Crystal & Space group & Case & Method & Remark & Result & lab value \\
\hline
rhombohedral intermetallic Hf$_2$W$_3$ & R-3m & - & HSE06 & without LO-TO splitting & highest phonon wavenumber at q = 0 (without LO–TO splitting) 187 cm-1 & - \\
orthorhombic intermetallic La$_4$RuAu & Cmmm & - & HSE06 & - & calculated band-gap energy 0.00 eV & - \\
Pd9CdIn2 & P-3m1 & - & PET-MAD-S 1.6 (machine-learned potential) & - & Hill-averaged shear modulus G$_H$ 41.35 GPa; E$_{VRH}$ 112.8 GPa; highest zone-center phonon frequency of the computed cell 196.4 cm-1; ΔE$_{mix}$ vs. Pm-3m Pd$_3$In and Pm-3m Pd$_3$Cd -1.743 meV per atom; Poisson's ratio (Hill) 0.364; aggregate compressional wave velocity V$_P$ 4.142 km/s & - \\
monoclinic yttrium lutetium niobium oxide YLuNb$_2$O$_8$ & C2 & - & PBEsol & - & formation energy per atom -3.23 eV per atom & - \\
MgY2GeN4 & I-42m & - & LDA & doubtful: it includes the strain energy of another functional's geometry & formation energy per atom -1.17 eV per atom & - \\
tetragonal intermetallic Y$_3$CuNi$_2$ & P4/mmm & - & PBEsol & - & N(E) within ~0.2 eV of E$_F$ 0.698 states/eV per atom; Hill-averaged shear modulus G$_H$ 37.62 GPa; E$_{VRH}$ 98.80 GPa; C$_{11}$ 141.7 GPa; C$_{12}$ 65.44 GPa; C$_{13}$ 57.81 GPa & - \\
cubic intermetallic VFe$_3$ & Pm-3m & - & LDA & - & N(E) within ~0.2 eV of E$_F$ 1.235 states/eV per atom; average Fermi velocity 3.211 10⁵ m/s; spin polarization near the Fermi level -15.64 %; highest spin magnetic moment among all atomic sites 0.755 μB & - \\
tetragonal Ga$_2$Mn$_2$YC & P4/mmm, #123 & uniaxial strain ε = -3% along [100] & LDA & - & N(E) within ~0.2 eV of E$_F$ 0.653 states/eV per atom; spin polarization near the Fermi level -19.15 %; highest spin magnetic moment among all atomic sites 1.185 μB & - \\
trigonal vanadium molybdenum nitride VMoN$_2$ & P312 & - & optB88-vdW & - & N(E) within ~0.4 eV of E$_F$ 0.492 states/eV per atom & - \\
cubic intermetallic Nb$_2$TaMo & Fm-3m & - & rSCAN & - & N(E) within ~0.2 eV of E$_F$ 1.068 states/eV per atom; average Fermi velocity 6.006 10⁵ m/s & - \\
orthorhombic AlIn$_4$P$_3$Sb$_2$ & Imm2 & on the lattice of In4AlAs3Sb2 & PBEsol & - & minimum optical phonon frequency ω$_{min}$ at the Γ point (imaginary modes negative) 36.64 cm-1 & - \\
orthorhombic Zn$_2$MgSTe$_2$ & Imm2 & - & r2SCAN & - & static ε$_r$ 9.3 & - \\
tetragonal intermetallic Zr$_2$NbPd & P4/mmm & - & r2SCAN & - & cell volume per atom 19.3 Å^3/atom & - \\
rhombohedral yttrium cadmium indium oxide YCdInO$_4$ & R3m & - & PBEsol & - & C$_{33}$ 185.1 GPa; C$_{44}$ 26.46 GPa; Poisson's ratio (Hill) 0.401; aggregate compressional wave velocity V$_P$ 5.244 km/s; transverse sound velocity v$_t$ of the polycrystalline aggregate 2.135 km/s; Debye temperature from elastic constants 292.0 K & - \\
Ir2CuZn5 & I4/mmm & - & r2SCAN & doubtful: the average over energy may be far from the value at the Fermi level itself, and can even change the other way & N(E) within ~0.2 eV of E$_F$ 0.360 states/eV per atom & - \\
tetragonal intermetallic CuAuSn & P4$_2$/mmc & - & LAK & - & N(E) within ~0.4 eV of E$_F$ 0.338 states/eV per atom & - \\
Ta4CoSi & I422 & -0.8% uniaxial strain along [110] & r2SCAN & - & a 6.136 Å; cell parameter along the c axis 4.985 Å; density ρ 14.35 g/cm^3; mean nearest-neighbour distance 2.577 Å; shortest Co–neighbor distance in the first coordination shell 2.493 Å; longest Co–X distance (X = first-shell neighbor) 2.627 Å & - \\
trigonal barium lanthanum nickel arsenide BaLaNi$_2$As$_2$ & P-3m1 & - & SevenNet-l3i5 (machine-learned potential) & - & cell volume per atom 22.5 Å^3/atom & - \\
AlVO4 & F-43m & - & PBEsol & - & bulk modulus B 97 GPa & - \\
trigonal yttrium lutetium oxide Y$_3$LuO$_6$ & P3m1 & - & LDA & doubtful: it includes the strain energy of another functional's geometry & formation energy per atom -3.90 eV per atom & - \\
orthorhombic tantalum molybdenum vanadium carbide Ta$_2$MoVC$_4$ & Pmm2 & - & PBEsol & - & bulk modulus B 317 GPa & - \\
Mg2TeSe & Pmc21 & - & HSE06 & doubtful: it includes the strain energy of another functional's geometry & ΔE$_{mix}$ vs. P63mc MgTe and P63mc MgSe 13.14 meV per atom & - \\
hexagonal intermetallic Ti$_3$Ir$_2$NiAl$_3$ & P-62m & +4.5% biaxial strain in the (0001) plane, other dimensions held & HSE06 & without LO-TO splitting & highest phonon wavenumber at q = 0 (without LO–TO splitting) 316 cm-1 & - \\
tetragonal GaIn$_2$AsP$_2$ & I-4m2 & - & HSE06 & - & calculated direct gap E$_g$,dir 1.183 eV & - \\
tetragonal zinc tin oxide ZnSnO$_2$ & I4mm & - & PBEsol & doubtful & average ε$_∞$ 5.325; n$_{avg}$ (long-wavelength limit, mean over directions) 2.308 & - \\
orthorhombic B$_{4}$TiY & Immm, #71 & constrained to the YZrB$_{4}$ lattice & HSE06 & - & calculated band-gap energy 0.00 eV & - \\
tetragonal copper gallium aluminum telluride Cu$_2$GaAlTe$_4$ & I-4 & - & r2SCAN & - & density ρ 5.569 g/cm^3; mean nearest-neighbour distance 2.593 Å; a 6.038 Å; cell parameter along the c axis 12.01 Å; average distance from the Te site to its 4 nearest neighbors 2.610 Å & - \\
Te & P3121 & -1% uniaxial strain along [0001] & PBEsol & doubtful: it relaxed to a cell whose proportions differ from the given one's by over 8%; without LO-TO splitting & highest phonon wavenumber at q = 0 (without LO–TO splitting) 127 cm-1 & unstrained Te (crystalline tellurium, P3121): highest zone-centre phonon 142 cm⁻¹ (Raman scattering) \\
rhombohedral ZnScPO & R-3m & - & r2SCAN & - & minimum optical phonon frequency ω$_{min}$ at the Γ point (imaginary modes negative) 98.57 cm-1 & - \\
trigonal TiAs$_2$O$_6$F$_2$ & P-3 & - & evGW0@r2SCAN & - & calculated band-gap energy 6.14 eV & - \\
monoclinic GaScInB$_2$N$_5$ & Cm & - & GW (G0W0 from r2SCAN) & - & calculated direct gap E$_g$,dir 2.676 eV & - \\
orthorhombic intermetallic AuCu$_2$Sn & Amm2 & - & PET-OMat-S (machine-learned potential) & - & formation energy per atom -0.01 eV per atom & - \\